Calculated properties

DFT-HSE06 run on Zn7Ga14Ge10N32 (space group Pm) finished: theoretical smallest direct gap = 2.86 eV
DFT-r2SCAN run on orthorhombic Ta2NbO7F (space group Cmmm) finished: volumetric mass density = 6.23 g cm⁻³, energy above the convex hull of competing phases = 71 meV/atom, cohesion energy = 6.91 eV/atom
DFT-HSE06 run on orthorhombic Ag2O3 (space group Fdd2), no spin finished: theoretical smallest direct gap = 2.12 eV, volumetric mass density = 6.90 g cm⁻³; vs experiment: Ag2O3 (Fdd2): density 7.084 g/cm³
r2SCAN+U run on alpha-WO3 (space group P4/ncc) finished: volume per atom = 13.5 Å^3/atom; vs experiment: volume 13.74 Å³/atom (diffraction)
DFT-r2SCAN run on monoclinic Na2Tl5Ag3Mg2Hg2S14 (space group P21), (10-2) slab finished: surface energy σ = 0.23 J/m^2
r2SCAN+rVV10 run on tetragonal Zn3CrO6 (space group P-421m) finished: formation energy from the elements = -1.66 eV/atom
DFT-r2SCAN run on cubic Ti2OsIr2Ge2 (space group F-43m) finished: volumetric mass density = 12.51 g cm⁻³, energy above the convex hull of competing phases = -39 meV/atom, cohesion energy = 6.35 eV/atom
r2SCAN+rVV10 run on CsLiGa2Te2S2 (space group P-1) finished: volumetric mass density = 4.25 g cm⁻³, cohesion energy = 3.40 eV/atom